Calculated properties

LiGaS2 [P-3m1], (0001)-plane biaxial strain: +3%; PBEsol; mean atomic volume 16.9 Å³ per atom [experimental value: unstrained LiGaS2 (Pna21): volume 20.01 Å³/atom (diffraction)]
WN [P63/mmc], -1.5% biaxial strain in the (0001) plane; PBE; mean atomic volume 10.1 Å³ per atom [experimental value: unstrained WN (P-6m2): volume 10.23 Å³/atom (diffraction)]
zhangpeishanite (BaFCl); LDA; mean atomic volume 21.7 Å³ per atom [experimental value: volume 23.25 Å³/atom (diffraction)]
Ba2HfReO6 [P4/mmm]; PBE; mean atomic volume 14.1 Å³ per atom
ordered Mo0.75W0.25Te2 [Imm2], (010)-plane biaxial strain: -1%; r²SCAN+rVV10; mean atomic volume 25.4 Å³ per atom
PbSnSeTe [P4/mmm], +3% uniaxial strain along [100]; AM05; mean atomic volume 30.6 Å³ per atom
Mo [Fm-3m]; MACE-MPA-0 (machine-learned potential); mean atomic volume 16.3 Å³ per atom [experimental value: Mo (Im-3m): volume 15.58 Å³/atom (diffraction)]
lanarkite-type Pb2MoO5, +3% [100] uniaxial strain; optB88-vdW; mean atomic volume 18.4 Å³ per atom [experimental value: unstrained Pb2MoO5 (C2/m): volume 16.98 Å³/atom (diffraction)]